{"compound": "Cs2LiMoF6 (cesium lithium molybdenum fluoride)", "space_group": "Fm-3m, #225", "method": "r²SCAN+U", "net magnetic moment [μB per atom]": 0.00}
{"compound": "Ba-Pd-Al compound Ba3Pd7Al2", "space_group": "R-3m, #166", "method": "r²SCAN", "interband ε2 (0.5 eV)": 69, "interband ε2 (0.75 eV)": 31, "interband ε2 (1 eV)": 22, "interband ε2 (1.25 eV)": 15, "interband ε2 (1.5 eV)": 20, "interband ε2 (2 eV)": 15}
{"compound": "RbGdMnSe3 (rubidium gadolinium manganese selenide)", "space_group": "Cmcm, #63", "method": "r²SCAN+rVV10", "mean electron effective mass [electron masses]": 3.70}
{"compound": "ordered Ba0.5Sr0.5Si2", "space_group": "Pnma, #62", "method": "r²SCAN", "mean electron effective mass [electron masses]": 0.57}
{"compound": "CaSiN2", "space_group": "Pna21, #33", "method": "r²SCAN", "volume [Å³ per atom]": 12.4, "experiment": "CaSiN2 (Pbca): volume 12.11 Å³/atom (150 K, diffraction)"}
{"compound": "Rb2CuAuBr6", "space_group": "I4/mmm", "method": "r²SCAN+rVV10", "field gradient Vzz (Rb) [×10²¹ V/m²]": 0.35, "field gradient's asymmetry (Rb)": 0.00, "quadrupole coupling size (Rb) [MHz]": 1.12, "highest NQR line (Rb) [MHz]": 0.559, "field gradient Vzz (Cu) [×10²¹ V/m²]": -4.79, "field gradient's asymmetry (Cu)": 0.00}
{"compound": "ordered SrZn2Sn0.5Si1.5", "space_group": "P-4m2, #115", "method": "r²SCAN", "reflectance (450 nm) [%]": 55, "reflectance (550 nm) [%]": 49, "reflectance (633 nm) [%]": 47, "reflectance (650 nm) [%]": 46}
{"compound": "Sr-Au-Zn compound Sr2Au5Zn2", "space_group": "P4/mmm, #123", "method": "r²SCAN", "colour CIELAB (L*)": 85, "colour CIELAB (a*)": -2, "colour CIELAB (b*)": -4, "colour CIELAB (C*)": 4}
{"compound": "Ni-Pd-Bi compound Ni2PdBi4", "space_group": "C2/m, #12", "method": "r²SCAN", "elastic constant (C46) [GPa]": 2.9}
{"compound": "Sr2YZrAs4", "space_group": "P2/m", "method": "r²SCAN+rVV10", "reflectance (450 nm) [%]": 27, "reflectance (550 nm) [%]": 37, "reflectance (633 nm) [%]": 35, "reflectance (650 nm) [%]": 35}
{"compound": "Na5TlS4 (sodium thallium sulfide)", "space_group": "P21/m, #11", "method": "r²SCAN", "mean Bader charge (Na) [e]": 0.85, "mean Bader charge (Tl) [e]": 0.85, "mean Bader charge (S) [e]": -1.27}
{"compound": "Sc-Zn-In compound Sc5ZnIn4", "space_group": "P4/mmm, #123", "method": "r²SCAN", "mean Bader charge (Sc) [e]": 1.30, "mean Bader charge (Zn) [e]": -1.39, "mean Bader charge (In) [e]": -1.28}